First-principles data

GGA-PBEsol gives K2HfBrI5 [I4mm] a calculated E_gap of 1.87 eV. HSE gives pyrite-type N2Pd a calculated E_gap of 0.51 eV. GW (G₀W₀@HSE06) gives RbSe2Ta [No. 187] a calculated E_gap of 1.03 eV. r²SCAN predicts that Ag2Sn [P-1] has a calculated E_gap of 0.00 eV. HSE gives SrAg2Te2 [P-3m1] a calculated E_gap of 1.72 eV. DD-RSH-CAM gives Ca3BAsO3 [P63/mmc] a calculated E_gap of 3.59 eV. WC+SOC predicts that N4Sc4Zr [No. 87] has a calculated E_gap of 0.00 eV. r²SCANh+SOC predicts that CdGaNaO4Zn [No. 82] has a calculated E_gap of 2.54 eV. HSE gives Sb2ScV2Zr [No. 107] a calculated E_gap of 0.00 eV. vdW-DF-cx predicts that Ga2HfIr4Zr [No. 65] has a calculated E_gap of 0.00 eV. TPSS gives C3Ca3Se [No. 65] a calculated E_gap of 0.43 eV. r²SCAN gives Ge7Pb3Si4 [No. 160] (fixed Sn3Si4Ge7 cell) a calculated E_gap of 0.00 eV. r²SCAN predicts that Au6In3Nb2Ta [No. 65] has a calculated E_gap of 0.00 eV. DD-RSH-CAM gives Cd3MgSSe3 [No. 160] (ε_biax = +2% in the (0001) plane) a calculated E_gap of 2.32 eV. PBEsol+SOC gives FeO6Sr2W [No. 225] a calculated E_gap of 0.00 eV. HISS+SOC predicts that Mg2Cd2ZnTe5 [R3m] has a calculated E_gap of 1.97 eV. MGGAC gives Br6KNaTe [No. 149] (+1% [11-20] uniaxial strain) a calculated E_gap of 3.10 eV. HSE predicts that Cd2Si2P3As [C2] (on the lattice of Mg2Si2P3As) has a calculated E_gap of 1.75 eV. HSE gives AsB2In2P3 [No. 156] a calculated E_gap of 0.00 eV. HSE gives β-N4Si3 (-2% [0001] uniaxial strain) a calculated E_gap of 5.97 eV. In experiments on unstrained N4Si3 (amorphous), the band gap is 5.0 eV (stoichiometric). r²SCAN predicts that Cd2PbSTe2 [No. 156] (fixed Cd2HgSTe2 cell) has a calculated E_gap of 1.06 eV. TASK predicts that Cs2SrCdBi2 [P-4m2] has a calculated E_gap of 1.23 eV. BEEF-vdW predicts that NbTi2 [No. 139] has a calculated E_gap of 0.00 eV. When NbTi2 (phase not stated) is measured, the band gap is 0 eV (a metal, no gap). HSEsol gives NiSn3Sr [No. 42] a calculated E_gap of 0.00 eV. As measured, NiSn3Sr (I4mm) has a band gap of 0 eV (a metal, no gap). evGW0@r²SCAN predicts that chalcopyrite As2GeZn (-3% [100] uniaxial strain) has a calculated E_gap of 1.12 eV. Experiment gives unstrained As2GeZn (I-42d) a band gap of 1.15 eV. GGA-PBEsol predicts that K2RbIrH6 [Fm-3m] has a calculated E_gap of 3.30 eV. HSE predicts that tetragonal O3PbTi (ε_biax = +3% in the (110) plane) has a calculated E_gap of 3.20 eV. GW (G₀W₀@HSE06) gives C2PdRb2 [No. 164] a calculated E_gap of 2.80 eV. In the lab, it shows an optical gap of 2.77 eV (at the absorption edge's inflection point, at an unstated temperature, by diffuse reflectance, on a powder). revPBE0 predicts that Al4As5B [No. 160] has a calculated E_gap of 1.81 eV. GLLB-SC predicts that Cd3S3TeZn [No. 6] (ε_biax = -0.5% in the (010) plane) has a calculated E_gap of 1.70 eV. HISS predicts that In2PdRh [No. 123] has a calculated E_gap of 0.00 eV. HSE06+D3(BJ) gives InSSbTe2 [No. 12] a calculated E_gap of 0.61 eV.